{"compound": "PtSn3S4Se2Te2", "space_group": "P1", "method": "r²SCAN+D3(BJ)", "formation energy [eV/atom]": -0.44}
{"compound": "Cd5MgS4TeSe", "space_group": "Cm", "method": "LAK", "remark": "doubtful: it includes the strain energy of another functional's geometry", "formation energy [eV/atom]": -0.94}
{"compound": "Al2NiTi", "space_group": "Cmcm", "method": "DFT-PBEsol", "formation energy [eV/atom]": -0.52}
{"compound": "IrGe", "space_group": "Pnma", "method": "DFT-HSE06", "formation energy [eV/atom]": -0.45, "lab value": "formation enthalpy = -66.21 kJ/mol (direct synthesis calorimetry)"}
{"compound": "Fe2TaZr", "space_group": "P4/mmm", "method": "PET-OMat-S (machine-learned potential)", "formation energy [eV/atom]": -0.19}
{"compound": "AlRb3H6", "space_group": "Fm-3m", "method": "WC", "formation energy [eV/atom]": -0.22}
{"compound": "Mo4VNb3", "space_group": "P4/mmm", "method": "DFT-HSE06", "formation energy [eV/atom]": -0.12}
{"compound": "Sr3Si5", "space_group": "P-62m", "method": "PET-OMAD-S (machine-learned potential)", "formation energy [eV/atom]": -0.44}
{"compound": "Pb3ZnS3Se", "space_group": "R3m", "method": "LAK", "remark": "doubtful: it includes the strain energy of another functional's geometry", "formation energy [eV/atom]": -0.63}
{"compound": "Cu2LiAsS4", "space_group": "I-42m", "method": "DFT-HSE06", "formation energy [eV/atom]": -0.52}
{"compound": "CuAgLaSr", "space_group": "F-43m", "method": "PET-OMat-S (machine-learned potential)", "formation energy [eV/atom]": -0.15}
{"compound": "WNa3O3F3", "space_group": "R3", "method": "DFT-r2SCAN", "formation energy [eV/atom]": -2.72}
{"compound": "AlNb", "space_group": "Pnma", "method": "r²SCAN-L", "formation energy [eV/atom]": -0.30}
{"compound": "CaLi2OS", "space_group": "P4/mmm", "method": "MS-PBEl", "formation energy [eV/atom]": -1.92}
{"compound": "BiInScO2", "space_group": "I4mm", "method": "vdW-DF", "remark": "doubtful: it includes the strain energy of another functional's geometry", "formation energy [eV/atom]": -1.81}
{"compound": "Cd2Mg3Sr", "space_group": "P6/mmm", "method": "PET-OMat-S (machine-learned potential)", "formation energy [eV/atom]": -0.17}
{"compound": "ThMgBr6", "space_group": "C2/m", "method": "PET-MAD-S 1.6+D3(BJ) (machine-learned potential)", "formation energy [eV/atom]": -2.03}
{"compound": "La2AlSi", "space_group": "Amm2", "method": "DFT-r2SCAN", "formation energy [eV/atom]": -0.66}
{"compound": "Mn3Ga", "space_group": "Fm-3m", "method": "DFT-PBEsol", "formation energy [eV/atom]": -0.07}
{"compound": "IrCoNbSi2", "space_group": "I-4m2", "method": "RPA@PBEsol", "remark": "doubtful: it includes the strain energy of another functional's geometry", "formation energy [eV/atom]": -0.49}
{"compound": "TiMo2Se6", "space_group": "C2/m", "method": "rVV10", "formation energy [eV/atom]": -0.67}
{"compound": "Al2ZrGe", "space_group": "I4/mmm", "method": "DFT (LDA)", "formation energy [eV/atom]": -0.52}
{"compound": "Fe2BaSi2N", "space_group": "I4/mmm", "method": "DFT-HSE06", "remark": "doubtful", "formation energy [eV/atom]": -0.38}
{"compound": "TaTiSi4", "space_group": "F222", "method": "rev-vdW-DF2", "formation energy [eV/atom]": -0.46}